Calculated properties

Within HSE, hexagonal ZnTe in P6<sub>3</sub>mc is found to have a volume of 29.1 Å³/atom. In experiments on it, the volume is 27.59 Å³/atom (diffraction). Within r²SCAN+rVV10, Na<sub>4</sub>WO<sub>5</sub> in P-1 is found to have a shear modulus of 51 GPa and a Young's modulus of 125 GPa. Within r²SCAN, U<sub>4</sub>Ir<sub>7</sub>Ge<sub>6</sub> in Im-3m is found to have a bulk modulus of 175 GPa. A (101) slab of TiIrGe in Pnma was studied in r²SCAN, where its surface energy equals 1.85 J/m2. Ti<sub>2</sub>V<sub>2</sub>C<sub>3</sub> in C2/m was studied in r²SCAN, where its energy of formation equals -0.82 eV/atom. Within r²SCAN, the V<sub>N</sub><sup>0</sup> defect in Zr<sub>3</sub>SiN in Cmcm is found to have a change of the net moment by a vacancy of 0.00 μB. GdCuO<sub>2</sub> in R-3m was studied in r²SCAN+U (on a learned potential's structures, which DFT didn't relax again where its forces were small, with any size correction from that potential's own relaxations) (remark: here with no correction for the supercell's size), where its migration barrier for O by vacancies in all three directions equals 0.98 eV. AgHg<sub>2</sub>InS<sub>4</sub> in I-42m was studied in r²SCAN+rVV10, where its bulk modulus equals 62 GPa.